Computed values

According to AMSET without the carriers' screening of phonons (r²SCAN's bands fitted to HSE06's, with spin-orbit coupling), rhombohedral GaZnAsS in #160 has an electron mobility at 600 K (AMSET) of 227 cm² V⁻¹ s⁻¹, a (S²σ)_max (n-type, T = 600 K, AMSET) of 6.0 μW/(cm K²), a S (AMSET, n_e = 10¹⁹ cm⁻³, T = 600 K) of -158 μV/K, a peak n-type ZT at 600 K with an assumed lattice thermal conductivity of 0.29, a μ_e (AMSET, 600 K, second-best axis) of 226 cm² V⁻¹ s⁻¹ and an intrinsic electron–polar-phonon scattering rate at 600 K of 45.6 per ps.
At the Boltzmann equation in r²SCAN+rVV10 level, tetragonal ordered CdTe0.5Se0.5 in #115 shows a ratio of coherence conductivity κ_c to total lattice thermal conductivity κ_L at 300 K (BTE with the r2SCAN functional) of 1.82 %, a ratio of maximum to minimum directional lattice thermal conductivity at 300 K from the Boltzmann transport equation with the r2SCAN functional of 1.06, a lattice thermal conductivity along the least conductive direction at 300 K (BTE, r2SCAN) of 3.38 W m-1 K-1, an average phonon linewidth-to-frequency ratio at 300 K from the Boltzmann transport equation with r2SCAN of 3.05 % and a mean phonon thermal conductivity κ_ph at 300 K calculated using r2SCAN with van der Waals corrections of 3.51 W m-1 K-1.
At the r²SCAN, harmonic level, rhombohedral CuGeAsS in #160 shows a min. optical phonon freq. at Γ (DFT-r2SCAN, neg. if imag.) of 66 cm-1, a r2SCAN wavenumber of the highest optical mode at Γ excluding the non-analytical term of 379 cm-1, a lowest r2SCAN phonon frequency at zone-boundary points q = G/2 (negative if imaginary) of 48 cm-1, a most negative vibrational frequency with the r2SCAN meta-GGA (0 if all frequencies are real) of 0 cm-1, a highest frequency in the r²SCAN phonon dispersion of 402 cm-1 and a mean phonon wavenumber at the r²SCAN level of 192 cm-1.
At the r2SCAN meta-GGA level, monoclinic La5Ge5Si2 in #12 shows a width of the photon-energy range with indefinite permittivity of 0.00 eV, a metric chroma (C*) of 2, a color coordinate L* of 77, an a* of -1, a b* of 2 and a lowest principal plasma energy of 2.00 eV.
At the r2SCAN meta-GGA level, the monoclinic IrY6S5 (131) surface in #12 shows a work function of 2.8 eV.
At the r²SCAN, at 300 K with vibrations level, δ′-niobium mononitride shows a r2SCAN volume at 300 K including vibrational effects of 10.74 A^3/atom. When it is measured, the volume is 10.55 Å³/atom (diffraction).
At the r²SCAN+rVV10 level, Ba3SbBO3 in P63/mmc shows a G of 29 GPa and a tensile modulus of 73 GPa.
According to HSEsol, orthorhombic Al2Ba3As4 in #62 has a total magnetic moment per atom of 0.0 μB/atom.
According to HSE06 hybrid DFT, rhombohedral Mo2Ba3O9 in #167 has a total magnetic moment per atom of 0.0 μB/atom.
According to r²SCAN+rVV10, 3R-molybdenum(IV) telluride in #160 has an incompressibility of 39 GPa. As measured, MoTe2 (P63/mmc) has a bulk modulus of 39.41 GPa (powder, synchrotron X-ray diffraction in a diamond anvil cell).
According to AMSET (on r²SCAN's bands), orthorhombic Ca5PN5 in #57 has an electron mobility in the photodiode of 29.9 cm² V⁻¹ s⁻¹ and a hole mobility in the photodiode of 2.0 cm² V⁻¹ s⁻¹.
At the HSE06 hybrid DFT level, Mn2GeO6 in P-31m shows a calculated electronic band gap of 3.0 eV.
At the HSE06 hybrid DFT level, fluorite-type barium dichloride shows a calculated electronic band gap of 6.9 eV.
According to DD-r²SCANH with spin-orbit coupling, rhombohedral Ga2HgSe2 in #166 has a calculated electronic band gap of 2.2 eV.
At the HSE06 hybrid DFT level, tetragonal ordered MgTe0.75Se0.25 in #115 shows a HSE06 lattice thermal conductivity in the a direction at 300 K from the phonon BTE of 11.97 W m-1 K-1, a κ_lat along the b axis at 300 K from the phonon Boltzmann equation in HSE06 of 11.97 W m-1 K-1, a κ_L,c (300 K, BTE, HSE06) of 9.97 W m-1 K-1, a phonon mean free path at 50% cumulative lattice thermal conductivity at 300 K (BTE, HSE06) of 119.6 nm, a mean lattice contribution to the thermal conductivity at 300 K with all elements monoisotopic (Boltzmann equation, HSE06) of 11.86 W m-1 K-1 and a relative contribution of four-phonon processes to the scattering of heat-carrying modes at 300 K, from the Boltzmann transport equation with HSE06 of 15.5 %.
At the r²SCAN+rVV10 level, Hg2ZnTe2S in Cmc21 shows a ρ of 7.23 g/cm³, a ΔE vs. competing phases of 95 meV/atom and an atomization energy per atom of 2.21 eV atom⁻¹.
According to r2SCAN meta-GGA, orthorhombic barium yttrium oxide (BaY2O4) in #62 has an incompressibility of 125 GPa.
According to the bands' velocities (r²SCAN, with PBEsol's spin-orbit correction), Y4Mg3Sn in Im-3m (spin-orbit: if heavy) has an ω_p (r2SCAN + SOC correction, if any) of 3.49 eV.
According to r2SCAN meta-GGA, cubic Be2RhNi in #225 has a G of 121 GPa and a tensile modulus of 306 GPa.
At the r²SCAN, Reuss's bound at 300 K level, MnNi4 in Cmmm shows a r2SCAN-calculated K_Reuss at 300 K of 183.6 GPa.
According to HSE06 hybrid DFT, defect chalcopyrite zinc gallium sulfide in #82 (temperature: 300) has a κ_L,c (300 K, BTE, HSE06) of 18.94 W m-1 K-1.
According to r2SCAN meta-GGA, rhombohedral TiK2Si3O9 in #146 has an incompressibility of 50 GPa.
At the HSE06 hybrid DFT level, monoclinic V3Ca2O8 in #12 shows a calculated electronic band gap of 2.5 eV.
According to r2SCAN meta-GGA, the monoclinic HfCd2O4 (201) surface in #12 (remark: perhaps lowered by a distortion) has an E_surf of 0.8 J/m^2.